First-principles data

MgCdTe2 (space group P-4m2) was studied in PET-OMAD-S+D3(BJ) (machine-learned potential), where its mean lattice thermal conductivity at 300 K equals 3.849 W/(m K), its lattice thermal conductivity across the c axis at 300 K equals 3.942 W/(m K), its lattice thermal conductivity along the c axis at 300 K equals 3.663 W/(m K) and its mean lattice thermal conductivity at 300 K with a single isotope of each element equals 3.912 W/(m K).
Experiment gives CdF2 (Fm-3m) at ambient pressure a thermal conductivity of 4.4 W/(m K) (300 K, steady-state longitudinal heat flow). Within PET-OMAD-S+D3(BJ) (machine-learned potential), fluorite cadmium(II) fluoride (at 6 GPa) is found to have a mean lattice thermal conductivity at 300 K of 7.581 W/(m K) and a mean lattice thermal conductivity at 300 K with a single isotope of each element of 7.626 W/(m K).
In the lab, unstrained ZnO (P63mc) shows a thermal conductivity of 55 W/(m K) (along c, 295 K, time-domain thermoreflectance). In the lab, unstrained ZnO (hexagonal, P63mc) shows a thermal conductivity of 54 W/(m K) (300 K, mean over crystal axes). In the lab, unstrained ZnO (wurtzite, P63mc) shows a thermal conductivity of 60 W/(m K) (in the basal plane). zincite (zinc(II) oxide) (+2.25% biaxial strain in the (0001) plane) was studied in PET-OMat-S+D3(BJ) (machine-learned potential), where its mean lattice thermal conductivity at 300 K equals 42.25 W/(m K), its lattice thermal conductivity across the c axis at 300 K equals 40.54 W/(m K), its lattice thermal conductivity along the c axis at 300 K equals 45.66 W/(m K) and its mean lattice thermal conductivity at 300 K with a single isotope of each element equals 46.09 W/(m K).
Within PET-OMAD-S (machine-learned potential), rhombohedral RbLuSe$_2$ (space group R-3m, No. 166) is found to have a mean lattice thermal conductivity at 300 K of 2.922 W/(m K), a lattice thermal conductivity across the c axis at 300 K of 3.232 W/(m K), a lattice thermal conductivity along the c axis at 300 K of 2.303 W/(m K) and a mean lattice thermal conductivity at 300 K with a single isotope of each element of 2.953 W/(m K).
Experiment gives unstrained SiC (4H, P63mc) a thermal conductivity of 5 W/(cm K) and a thermal conductivity of 345 W/(m K) (single crystal, along c, 300 K, semi-insulating). Experiment gives unstrained SiC (6H, P63mc) a thermal conductivity of 4.9 W/(cm K) (in the basal plane, 298 K). Within PET-OMAD-S (machine-learned potential), SiC (space group P3m1) (-1% uniaxial strain along [1-100]) is found to have a mean lattice thermal conductivity at 300 K of 309.5 W/(m K), a lattice thermal conductivity across the c axis at 300 K of 355.6 W/(m K), a lattice thermal conductivity along the c axis at 300 K of 217.3 W/(m K) and a mean lattice thermal conductivity at 300 K with a single isotope of each element of 347.8 W/(m K).
Within PET-MAD-S 1.6 (machine-learned potential), cubic Ca$_3$AsCl$_3$ (space group Pm-3m, No. 221) is found to have a mean lattice thermal conductivity at 300 K of 3.682 W/(m K) and a mean lattice thermal conductivity at 300 K with a single isotope of each element of 3.735 W/(m K).
Within PET-OMat-S (machine-learned potential), tetragonal GaBP$_2$ (space group P-4m2, No. 115) is found to have a mean lattice thermal conductivity at 300 K of 70.74 W/(m K), a lattice thermal conductivity across the c axis at 300 K of 78.42 W/(m K), a lattice thermal conductivity along the c axis at 300 K of 55.38 W/(m K) and a mean lattice thermal conductivity at 300 K with a single isotope of each element of 76.84 W/(m K).
zinc-blende SiGe was studied in GGA-PBEsol (remark: doubtful), where its mean lattice thermal conductivity at 300 K equals 105.4 W/(m K) and its mean lattice thermal conductivity at 300 K with a single isotope of each element equals 143.6 W/(m K).